DFT results

PBE gives neutral Al_{i} in aluminum gallium phosphide Al2GaP3 [P3m1] (24 atoms/cell) a largest shift of a host atom of 0.182 Å.
HSE06@PBE predicts that neutral Vac_{O} in α-PbO (biaxially strained by -1.5% in the (001) plane, cell of 32 atoms) has a calculated widest gap near the Fermi level of 0.697 eV and a calculated gap between filled and empty levels of 0.513 eV. Measurements on undoped PbO (tetragonal alpha-PbO (litharge), P4/nmm) find a band gap of 1.8 eV (single crystal, reflectivity).
PBE predicts that the (010) facet of Ge2 Si4 W3 [Fmm2] (6.9 Å thick film) has a density of states within about 0.2 eV of the Fermi level of 0.710 states/eV per atom.
PET-OMat-S (machine-learned potential) predicts that the (110) facet of Ge1 Si1 W1 [I4mm] (4.6 Å thick film) has a surface energy of 1.72 J/m2.
PBEsol gives the (11-20) surface of AgCu [P3m1] (5.5 Å film) a work function of 4.35 eV.
RPBE predicts that the (100) facet of O2 Si1 [P2_1] (8.7 Å thick film) has an ionization energy of 8.16 eV. In the lab, O2 Si1 (amorphous) shows an ionisation energy of 9.4 eV.
PBE predicts that the strontium titanium niobium oxide Sr2TiNbO6 [Fm-3m] has an energy of formation of -3.04 eV/atom.
LDA predicts that As3 P1 [R-3m] has an elastic constant C44 of 64.24 GPa, an energy of mixing from As and P in the R-3m structure of 32.86 meV/atom, a Poisson's ratio (Hill average) of 0.208, a longitudinal speed of sound in a polycrystal of 4.771 km/s, a transverse speed of sound in a polycrystal of 2.897 km/s and an elastic Debye temperature of 354.9 K.
PW91 gives the (110) facet of Pb2 S1 Se1 [P4/mmm] (12.0 Å thick film) (remark: doubtful: it includes the strain energy of another functional's geometry) a surface energy of 0.15 J/m2.
MACE-MPA-0+D3(BJ) (machine-learned potential) predicts that the titanium tin sulfide TiSnS4 [Imma] has an energy of formation of -0.93 eV/atom.
PET-OMAD-S (machine-learned potential) gives the hafnium titanium silicide HfTiSi4 [Amm2] a lowest optical phonon at the zone centre (negative if imaginary) of 152.8 cm⁻¹.
PBEsol predicts that the (010) surface of GeSn2N4 [P21/m] (5.0 Å film) has a work function of 5.73 eV.
PBE+D3 gives As1 Ba3 O14 P1 Te1 Zn3 [P3] a hole mass (harmonic mean over directions) of 3.893 m_e and an energy of mixing from Ba3Zn3P2TeO14 and Ba3Zn3As2TeO14 in the P321 structure of 1.007 meV/atom.
PBEsol predicts that F_{O} (next to 1 Ga) in scandium indium gallium oxide Sc2InGaO6 [Cm] (substituted fraction x = 1/18) has a calculated widest gap near the Fermi level of 2.270 eV and a calculated gap between filled and empty levels of 0.000 eV.
PET-MAD-S 1.6 (machine-learned potential) gives C1 Hf1 N2 Zr2 [Cmcm] a shear modulus (Hill average) of 150.4 GPa, a Young's modulus (Hill average) of 362.7 GPa, a highest zone-centre vibration of the computed cell of 554.0 cm⁻¹ and an energy of mixing from Zr3CN2 and Hf3CN2 in the I4/mmm structure of 1.847 meV/atom.
WC predicts that the (111) facet of L12 Ni3Pd (8.4 Å thick film) has a net moment of 0.62 μB/atom.